Computed values

SevenNet-l3i5 (machine-learned potential) run on hexagonal LaAuAs (11-20) surface [P6_3/mmc, no. 194], 4.4 Å thick finished: surface formation energy = 0.67 J/m^2
DFT-HSE06 run on rhombohedral CsBiSTe [R3m, no. 160] (remark: doubtful) finished: harmonic average of the effective mass of holes over crystal directions = 0.653 m_e
MACE-MPA-0 (machine-learned potential) run on orthorhombic RuPN [Pmn2_1, no. 31] finished: ΔEf = -0.07 eV/atom
DFT-HSE06 run on HfNbSn2S8, two-dimensional crystal finished: electron work function = 5.75 eV
DFT-r2SCAN run on hexagonal Co5Cu [P-6m2, no. 187] finished: magnetic moment = 1.49 μB/atom
DFT-r2SCAN run on orthorhombic Mg2ZnSi (010) surface [Amm2, no. 38], 11.7 Å thick finished: electron work function = 3.96 eV
DFT-PBEsol run on tetragonal BeZnSn2As4 (100) surface [I-42m, no. 121], 14.4 Å thick finished: surface formation energy = 0.91 J/m^2
HISS run on Zr2Pd3NiAl2 [P3m1] finished: theoretical E_gap = 0.00 eV
DFT-PBEsol run on ZrPd3 [Pm-3m], neutral Pd-on-Zr antisite, 32-atom cell (remark: doubtful: the average over energy may be far from the value at the Fermi level itself, and can even change the other way) finished: density of states within about 0.4 eV of the Fermi energy = 0.317 states/eV per atom
HSE06@PBE run on wurtzite boron phosphide (10-10) surface, 11.0 Å thick finished: theoretical direct gap Eg,dir = 2.338 eV; vs experiment: BP (F-43m): smallest direct gap 4.25 eV (film, photo- and electroreflectance)
SevenNet-l3i5 (machine-learned potential) run on tetragonal Ti2Fe2IrRhAl2 [P-4m2, no. 115], neutral iridium vacancy, 32-site supercell, all Δμ = 0 relative to the elemental phases finished: E_f = 2.37 eV
DFT-r2SCAN run on triclinic In2AsSb [P1, no. 1], neutral antimony vacancy (site 2 of 2), calculated in a cell of 32 atoms finished: mean radial displacement of the defect's first coordination shell (positive outward) = -0.182 Å, max. displacement of host atoms = 0.721 Å
MACE-MPA-0 (machine-learned potential) run on Ga4Al3As7 [P1], Zn substituting for Ga (site 2 of 2), 1 in 8 finished: ΔE_sub = 0.42 eV
vdW-DF-cx run on tetragonal Sr4Zn (101) surface [I4/m, no. 87], 14.9 Å thick finished: electron work function = 1.05 eV
SOGGA run on monoclinic In2GaAl3P6 [C2, no. 5], neutral antisite aluminum on the indium sublattice (site 1 of 2), 36-site supercell, all Δμ = 0 relative to the elemental phases (remark: doubtful: it includes the strain energy of another functional's geometry) finished: E_f = -0.59 eV
BLYP run on trigonal Ca9Bi3N2 [P-3m1, no. 164], neutral nitrogen vacancy, 28-site supercell, all Δμ = 0 relative to the elemental phases (remark: doubtful: it includes the strain energy of another functional's geometry) finished: E_f = 3.97 eV
DFT-PBEsol run on CaBiSe2Br [C2/m] finished: atomic volume = 29.4 Å³ per atom
DFT-r2SCAN run on LaFeF6 [Fm-3m], (001) surface, 8.5 Å film finished: max. atomic spin moment ms = 4.035 μ_B
DFT-HSE06 run on cubic Ti3Sn [Pm-3m, no. 221], beryllium incorporated on the tin sublattice, 1 of 8 replaced finished: density of states within about 0.4 eV of the Fermi energy = 0.920 states/eV per atom
HISS run on orthorhombic CdTiAlGa [Pmm2, no. 25] finished: atomic volume = 16.6 Å³ per atom
DFT-PBEsol run on orthorhombic Cd3ZnSTe3 [Amm2, no. 38], neutral antisite tellurium on the sulfur sublattice, 32-site supercell, all Δμ = 0 relative to the elemental phases finished: E_f = 0.08 eV
DFT-PBEsol run on monoclinic PbBiO2F [P2_1/m, no. 11] finished: bulk modulus B0 = 54 GPa
vdW-DF-cx run on trigonal SrVZnF6 (11-20) surface [P312, no. 149], 8.1 Å thick (remark: doubtful: it includes the strain energy of another functional's geometry) finished: surface formation energy = 0.84 J/m^2
HSEsol run on AlB3N4 [R3m] finished: theoretical largest energy gap near the Fermi level = 4.221 eV, theoretical HOMO-LUMO energy gap ΔEHL = 4.221 eV
DFT-HSE06 run on tetragonal B2CS (110) surface [I-42d, no. 122], 7.3 Å thick finished: theoretical E_gap = 1.45 eV
r2SCAN+rVV10 run on tetragonal Rh2PtAl [I-4m2, no. 119] finished: density of states within about 0.4 eV of the Fermi energy = 0.958 states/eV per atom
DFT-r2SCAN run on monoclinic Tl5Cl3Br2 [C2/m, no. 12], oxygen incorporated on the chlorine sublattice (6-fold site), dopant: O, 16.7% finished: unit-cell parameter a = 16.33 Å, unit-cell parameter b = 4.380 Å, unit-cell parameter c = 11.54 Å, average distance from the impurity site to the 6 nearest atoms = 2.836 Å, relative change in volume per atom = -4.853 %
DFT (LDA) run on Ti2SiAsTe2, neutral tellurium vacancy in a sheet, calculated in a cell of 24 atoms finished: density of states within about 0.4 eV of the Fermi energy = 0.505 states/eV per atom
r2SCAN+SOC run on tetragonal Hf3Al2 (100) surface [P4_2/mnm, no. 136], 11.2 Å thick finished: density of states within about 0.2 eV of the Fermi energy = 0.998 states/eV per atom
DFT-PBEsol run on tetragonal YRhNiB2C [I-4m2, no. 119] finished: lowest q = 0 optical phonon frequency ν_opt (minus sign if imaginary) = 120.4 cm⁻¹
DFT-PBEsol run on hexagonal V4AlC2P (11-20) surface [P-6m2, no. 187], 4.4 Å thick finished: density of states within about 0.2 eV of the Fermi energy = 0.765 states/eV per atom
r2SCAN+rVV10 run on tetragonal HfZr4Ag (110) surface [P4/mmm, no. 123], 8.8 Å thick finished: density of states within about 0.2 eV of the Fermi energy = 1.457 states/eV per atom